Compound & Symmetry & System & lab value & Theory & Remark & Result \\
\hline
Na2Sr2Ag15 & R-3m & - & - & DFT (PBEsol) & - & total magnetic moment per atom 0.0 μB/atom \\
ordered Zr0.75Ti0.25N & #221 & - & - & r2SCAN meta-GGA & - & root-mean-square band velocity at EF 6.33 10⁵ m/s; plasma frequency along the a axis 5.95 eV; plasma frequency along the b axis 5.95 eV; c-axis plasma frequency 5.95 eV \\
Bi2GeO5 & #36 & - & - & a fit to the RPA's screening (on r²SCAN's bands) & - & screening wave vector 1.33 Å⁻¹ \\
Mg2B2O5 & #2 & - & - & HSE06 hybrid DFT & - & theoretical bandgap energy 7.1 eV \\
intermetallic HfFeAl & #38 & - & - & r2SCAN meta-GGA & the magnetic order is undecided & largest site-resolved magnetic moment 2.42 μB; magnetization 0.00 T; absolute DOS spin polarization at EF 0.00 %; energy gain of the FM state over the most stable alternative spin configuration -8 meV per magnetic atom \\
PtTl2 & I4/mcm & - & - & the Boltzmann equation for a metal (on r²SCAN's electron-phonon coupling, with PBEsol's spin-orbit correction) & - & electron MFP at room temperature (r²SCAN, incl. SOC correction if any) 3.7 nm; r2SCAN electron-phonon resistivity at room temperature, SOC-corrected where applicable 54.31 micro-ohm cm; ρ(300 K) for 8 nm × 8 nm wire (r2SCAN, SOC-corrected where applicable) 67.0 micro-ohm cm; Drude scattering time τ at room temperature 4.46 fs; resistivity along the most resistive direction divided by that along the least resistive (r²SCAN, any spin-orbit correction included) 1.54; electrical resistivity due to phonon scattering at room temperature in the direction of highest conductivity (r²SCAN plus any spin-orbit coupling correction) 47.97 micro-ohm cm \\
Ca2PCl & #166 & (10-17)-oriented surface & - & r²SCAN+rVV10 & - & γ_surf 0.6 J/m2 \\
magnesium cadmium zinc selenide (Mg2CdZnSe4) & #121 & - & - & r2SCAN meta-GGA & - & maximum directional lattice thermal conductivity at room temperature from the Boltzmann transport equation with r2SCAN 8.12 W m⁻¹ K⁻¹ \\
chalcopyrite BeSiAs2 & - & - & - & r2SCAN meta-GGA & - & maximum directional lattice thermal conductivity at room temperature from the Boltzmann transport equation with r2SCAN 124.89 W m⁻¹ K⁻¹; increase in κL from natural abundance to isotopically pure at room temperature in r2SCAN 1.0 % \\
tetragonal SrMoO4 & - & - & - & r2SCAN meta-GGA & - & high-frequency dielectric constant 3.46; frequency of the lowest-lying optic mode at the zone centre 96 cm^-1; maximum zone-center phonon frequency with LO-TO splitting 917 cm^-1 \\
mercury cadmium telluride (Hg2CdTe3) & #44 & - & - & r²SCAN+rVV10 & - & bulk modulus K 43 GPa \\
intermetallic Zr2RhCu & #225 & - & - & r²SCAN+rVV10 & - & density ρ 8.33 g/cc; signed distance to the hull of all other phases (positive above) 80 meV per atom; cohesion energy 5.89 eV per atom; DOS(EF) 0.86 per eV per atom \\
ordered Hg0.2Cd0.8Te & #160 & - & - & Boltzmann equation in r²SCAN+rVV10 & - & proportion of κL due to wave-like phonon tunnelling at room temperature (Boltzmann equation, r2SCAN) 8.47 %; κL,max/κL,min at room temperature (r2SCAN, BTE) 1.48; worst-direction phonon thermal conductivity kph at room temperature (Boltzmann transport, r2SCAN) 0.99 W m⁻¹ K⁻¹; average phonon linewidth-to-frequency ratio at room temperature from the Boltzmann transport equation with r2SCAN 4.67 %; mean phonon thermal conductivity κph at room temperature calculated using r2SCAN with van der Waals corrections 1.3 W m⁻¹ K⁻¹ \\
lead zirconium oxide (PbZrO4) & #13 & - & - & G0W0 with spin-orbit coupling & - & theoretical bandgap energy 3.5 eV \\
Ag2CdSiSe4 & I-42m & - & - & r2SCAN meta-GGA & - & density ρ 5.43 g/cc; signed distance to the hull of all other phases (positive above) 17 meV per atom; cohesion energy 3.14 eV per atom \\
alpha-BeH2 & Ibam & - & - & r2SCAN meta-GGA & - & shear elastic modulus 26 GPa; elastic modulus (E) 60 GPa \\
Si2Se & #59 & (001)-oriented surface & - & r²SCAN+rVV10 & - & γ_surf 0.2 J/m2 \\
potassium calcium silver telluride (KCaAg2Te4) & #107 & - & - & r²SCAN+rVV10 & - & formation energy per atom -0.8 eV per atom \\
CrB-type LaGa & #63 & - & - & DFT (PBEsol) & - & density ρ 6.53 g/cc; DOS(EF) 0.86 per eV per atom \\
Ba2OTe & #129 & (112)-oriented surface & - & r2SCAN meta-GGA & perhaps lowered by a distortion & γ_surf 0.3 J/m2 \\
silver indium sulfide (AgInS2) & #33 & (110)-oriented surface & - & r2SCAN meta-GGA & may be polar & γ_surf 0.5 J/m2 \\
Tl2CS3 & #15 & - & Tl2CS3 (phase not stated): formation enthalpy -0.152 eV/atom (298 K) & HSEsol & - & formation energy per atom -0.1 eV per atom \\
indium tin telluride (InSnTe2) & #166 & - & Sn0.5In0.5Te (alloy, Fm-3m): electron–phonon coupling constant 0.7542 (doped, by McMillan's formula, McMillan formula from Tc and calorimetric Debye temperature) & linear response in r²SCAN & - & r2SCAN electron-phonon coupling strength 0.98 \\
CrP2O7 & P21 & - & - & Boltzmann equation in r²SCAN+U & without scattering by spins & r2SCAN+U Boltzmann-transport phonon thermal conductivity anisotropy factor (highest/lowest direction) at room temperature 1.96; smallest principal value of the lattice thermal conductivity tensor at room temperature from the Boltzmann transport equation with r²SCAN+U 3.06 W m⁻¹ K⁻¹; mean phonon thermal conductivity κph at room temperature calculated using r2SCAN with a Hubbard U correction 4.09 W m⁻¹ K⁻¹ \\